LiGaS2 (lithium thiogallate) in Pna21, (010) slab / band alignment in G0W0 (on r2SCAN's bands) / quasiparticle ionisation energy (IE) from G_0W_0: 7.83 eV / E_vac − E_CBM (G0W0, most stable face): 2.88 eV
Pt2Hf in Cmcm / r2SCAN+rVV10 / formation energy: -1.11 eV/atom
CoTi2O5 (cobalt dititanate) in Cmc21 / r2SCAN+U / V/N: 11.5 Å³ per atom
Ba3GeCl2 in Immm / r2SCANh / formation energy: -1.80 eV/atom
CuHfSi2 in P4/nmm, compare: mixture / RPBE / volume calculated with the RPBE functional: 15.64 Å³ per atom / formation energy computed using the RPBE functional: -0.438 eV/atom
Na2Ti3O7-type lithium trititanate, (110) slab / r2SCAN meta-GGA / surface formation energy: 0.83 J m⁻²
Sn3Zn4K3Rb3Se13 in R3m / HSE06+D3 / V/N: 33.9 Å³ per atom
MnCuO2 in C2/m / r2SCAN+U / bulk modulus B0: 127 GPa; vs measured: bulk modulus = 116 GPa (monoclinic distorted delafossite, powder, synchrotron XRD in diamond anvil cell)